First-principles data

Ta2WPtSi4 [#6] / DFT (PBE) / density of states within about 0.2 eV of the Fermi level 0.584 states/eV per atom
InAsS4, two-dimensional crystal, biaxially strained in plane by +2% / revPBE (remark: doubtful: the average over energy may be far from the value at the Fermi level itself, and can even change the other way) / density of states within about 0.2 eV of the Fermi level 0.424 states/eV per atom
NbN [Fm-3m] / DFT (r2SCAN) / density of states within about 0.2 eV of the Fermi level 0.460 states/eV per atom / mean Fermi velocity 8.559 10⁵ m/s / shear modulus (Hill average) 117.9 GPa / Young's modulus (Hill average) 315.2 GPa / elastic constant C11 651.3 GPa / elastic constant C12 156.2 GPa [measured: shear modulus = 165 GPa (Voigt average of elastic constants measured by neutron scattering), Young's modulus = 400 GPa (sound velocity), C11 = 608 GPa (295 K, neutron scattering), C12 = 134 GPa (295 K, neutron scattering)]
Ti2CTe2 [#139] / DFT-LDA / density of states within about 0.2 eV of the Fermi level 0.964 states/eV per atom / shear modulus (Hill average) 30.73 GPa / Young's modulus (Hill average) 78.45 GPa / elastic constant C11 197.9 GPa / elastic constant C12 61.36 GPa / elastic constant C13 22.93 GPa
FeSi [#216] / WC / density of states within about 0.2 eV of the Fermi level 1.610 states/eV per atom / mean Fermi velocity 2.181 10⁵ m/s / spin polarisation near the Fermi level -68.51 % / largest spin moment on one atom 1.466 μB
WVS3Se [#156] / PBE+D3(BJ) / density of states within about 0.2 eV of the Fermi level 0.361 states/eV per atom / spin polarisation near the Fermi level -42.99 % / largest spin moment on one atom 0.602 μB
Y4Te3 [#166] / DFT-LDA / density of states within about 0.2 eV of the Fermi level 0.607 states/eV per atom
SrTaP2I [#46] / DFT (PBE) / density of states within about 0.2 eV of the Fermi level 0.272 states/eV per atom
L12 Ag3In, at p = 15 GPa / DFT (PBE) (remark: doubtful) / density of states within about 0.2 eV of the Fermi level 0.275 states/eV per atom
Bi3ZnN [#221] / WC / density of states within about 0.2 eV of the Fermi level 0.523 states/eV per atom
VOBr, sheet, +1.5% biaxial strain in its plane / BLYP / density of states within about 0.2 eV of the Fermi level 0.836 states/eV per atom / spin polarisation near the Fermi level 100 % / largest spin moment on one atom 1.877 μB
ReSSe, sheet / DFT (r2SCAN) / density of states within about 0.2 eV of the Fermi level 1.020 states/eV per atom
hexagonal close-packed Ni / DFT (r2SCAN) / density of states within about 0.2 eV of the Fermi level 1.603 states/eV per atom / mean Fermi velocity 2.576 10⁵ m/s / spin polarisation near the Fermi level -82.40 % / largest spin moment on one atom 0.718 μB [measured: Ni (fcc, Fm-3m): ordered moment = 0.6 μB (for Ni, 0 K, neutron diffraction)]
TiW5 [Cmmm] / DFT (PBE) / density of states within about 0.2 eV of the Fermi level 0.489 states/eV per atom
FeB-type LaSi [#62], at p = 1 GPa / DFT (PBEsol) / density of states within about 0.2 eV of the Fermi level 0.887 states/eV per atom / melting point 1749 K [measured: LaSi (Pnma) at ambient pressure: melting point = 1893 K (polycrystal, differential thermal analysis)]
VSnSe2S2 [P3m1], -1.5% uniaxial strain along [1-100] / optB88-vdW / density of states within about 0.2 eV of the Fermi level 0.370 states/eV per atom / spin polarisation near the Fermi level 74.50 % / largest spin moment on one atom 1.174 μB